According to rev-vdW-DF2, a neutral Zn vacancy (site 2 of 3) in Zn6S5Se in P31m (36 atoms/cell) (remark: doubtful: the moment doesn't fit the electron count, so bands are partly filled on this k-mesh) has a calculated largest energy gap near the Fermi level of 1.869 eV and a calculated gap between the highest occupied and lowest unoccupied levels of 0.000 eV.
According to DSH, Sn substituting for Pb (4-fold site) in BaPb2F5I in P4/nmm (1 in 8) has a calculated largest energy gap near the Fermi level of 4.604 eV and a calculated gap between the highest occupied and lowest unoccupied levels of 4.604 eV.
At the HSE06 level, substitutional Pb on the Zn site in wurtzite zinc selenide in P6_3mc (site fraction 1/18) shows a calculated largest energy gap near the Fermi level of 1.589 eV and a calculated gap between the highest occupied and lowest unoccupied levels of 1.589 eV. In the lab, undoped ZnSe (wurtzite, P63mc) shows a band gap of 2.8 eV (300 K, direct).
At the HSE06 level, a neutral O vacancy (5-fold site) in LiBa4Ta3O12 in Im-3m (40 atoms/cell) shows a calculated largest energy gap near the Fermi level of 2.998 eV, a calculated gap between the highest occupied and lowest unoccupied levels of 0.000 eV and a highest spin moment of any atom of 0.204 μB.
According to HSE06, a neutral Li vacancy in LiAgCl2 in I-42d (32-atom cell) has a calculated largest energy gap near the Fermi level of 3.873 eV, a calculated gap between the highest occupied and lowest unoccupied levels of 0.000 eV, a total spin moment per cell of 1 μB and a highest spin moment of any atom of 0.142 μB.
According to HSE12, a neutral Cr vacancy (4-fold site) in Cr3AgO8 in P-1 (36 atoms/cell) (remark: doubtful) has a calculated largest energy gap near the Fermi level of 1.650 eV, a calculated gap between the highest occupied and lowest unoccupied levels of 1.650 eV, a total spin moment per cell of 3 μB and a highest spin moment of any atom of 1.859 μB.
At the HISS level, Ta substituting for Al in MgAl2O4 in Cmcm (1 in 12) shows a calculated largest energy gap near the Fermi level of 4.117 eV, a calculated gap between the highest occupied and lowest unoccupied levels of 2.733 eV, a total spin moment per cell of 2 μB and a highest spin moment of any atom of 0.912 μB.
At the DD-RSH-CAM level, substitutional Al on the Ge site in germanium disulfide in I-42d (25% Al doping) shows a calculated largest energy gap near the Fermi level of 3.338 eV, a calculated gap between the highest occupied and lowest unoccupied levels of 0.000 eV, a total spin moment per cell of 1 μB and a highest spin moment of any atom of 0.139 μB. Measurements on undoped GeS2 (amorphous) find an optical gap of 3.07 eV.
According to HSE06, ordered Sc0.125Ga0.5Al0.375N in Cm has a calculated largest energy gap near the Fermi level of 4.030 eV and a calculated gap between the highest occupied and lowest unoccupied levels of 4.030 eV.
At the HSE06 level, a neutral Zn vacancy (site 1 of 2) in MgHg3Zn2Te6 in P3m1 (36 atoms/cell) (remark: doubtful: the run may have ended in a false, metastable or unconverged electronic or spin state) shows a calculated largest energy gap near the Fermi level of 0.682 eV and a calculated gap between the highest occupied and lowest unoccupied levels of 0.000 eV.
At the r2SCAN-L level, neutral As on the P site (site 2 of 7) in ordered In0.625Al0.375P0.875As0.125 in R3m (64 atoms/cell) shows a calculated largest energy gap near the Fermi level of 0.964 eV and a calculated gap between the highest occupied and lowest unoccupied levels of 0.964 eV.
At the HSE06 level, a neutral Sb vacancy in pyrochlore mercury pyroantimonate (44 atoms/cell) (remark: doubtful: a missing or small moment may come from starting with too little spin, or none) shows a calculated largest energy gap near the Fermi level of 0.775 eV and a calculated gap between the highest occupied and lowest unoccupied levels of 0.000 eV.
At the MS2 level, neutral As on the Ga site in ordered Ga0.25Al0.75P0.25As0.75 in P3m1 (32 atoms/cell) shows a calculated largest energy gap near the Fermi level of 0.297 eV and a calculated gap between the highest occupied and lowest unoccupied levels of 0.297 eV.
According to M08-SO, a neutral H vacancy in TaSe2H in R3m (28 atoms/cell) (remark: doubtful: the moment doesn't fit the electron count, so bands are partly filled on this k-mesh) has a calculated largest energy gap near the Fermi level of 0.656 eV, a calculated gap between the highest occupied and lowest unoccupied levels of 0.000 eV, a total spin moment per cell of 0.750 μB and a highest spin moment of any atom of 0.199 μB.
At the HSE06 level, substitutional Ti on the vanadium site in Ca2VO3 in C2/m (site fraction 1/8) shows a calculated largest energy gap near the Fermi level of 1.869 eV, a calculated gap between the highest occupied and lowest unoccupied levels of 1.869 eV, a total spin moment per cell of 1 μB and a highest spin moment of any atom of 2.393 μB.
According to DD-RSH-CAM, a neutral F interstitial in NaSnGaF6 in P312 (27 atoms/cell) (remark: doubtful) has a calculated largest energy gap near the Fermi level of 4.178 eV.
At the r2SCAN level, substitutional Zn on the Cd site in ordered RbMg0.5Cd0.5F3 in Fm-3m (site fraction 1/4) shows a calculated largest energy gap near the Fermi level of 5.941 eV and a calculated gap between the highest occupied and lowest unoccupied levels of 5.941 eV.
At the HSE06 level, In2AlAsSb2 in I-4m2 shows a calculated largest energy gap near the Fermi level of 0.705 eV and a calculated gap between the highest occupied and lowest unoccupied levels of 0.705 eV.
At the HSE06 level, a neutral Cu interstitial in RbKTeF6 in P3 (27-atom cell) (remark: doubtful) shows a calculated largest energy gap near the Fermi level of 2.776 eV.
According to HSEsol, substitutional Bi on the Si site in sillimanite (Al2SiO5) (site fraction 1/4) has a calculated largest energy gap near the Fermi level of 3.102 eV, a calculated gap between the highest occupied and lowest unoccupied levels of 1.519 eV, a total spin moment per cell of 1 μB and a highest spin moment of any atom of 0.375 μB. In the lab, undoped Al2SiO5 (Pnma) shows a band gap of 9.1 eV (single crystal, XPS valence edge plus core-level electron energy loss onset).
According to r2SCAN, Cd2ZnSSe2 in P3m1 has a calculated largest energy gap near the Fermi level of 1.115 eV and a calculated gap between the highest occupied and lowest unoccupied levels of 1.115 eV.
According to HSE06+D3(BJ), Hf3PtSe8 in P-3m1 has a calculated largest energy gap near the Fermi level of 0.771 eV and a calculated gap between the highest occupied and lowest unoccupied levels of 0.771 eV.
According to TASK, Au3VSe4 in P-43m has a calculated largest energy gap near the Fermi level of 0.805 eV and a calculated gap between the highest occupied and lowest unoccupied levels of 0.805 eV.
At the TASK level, chalcopyrite AgAlSe2 in I-42d shows a calculated largest energy gap near the Fermi level of 2.775 eV and a calculated gap between the highest occupied and lowest unoccupied levels of 2.775 eV. As measured, AgAlSe2 (I-42d) has a band gap of 2.55 eV (chalcopyrite).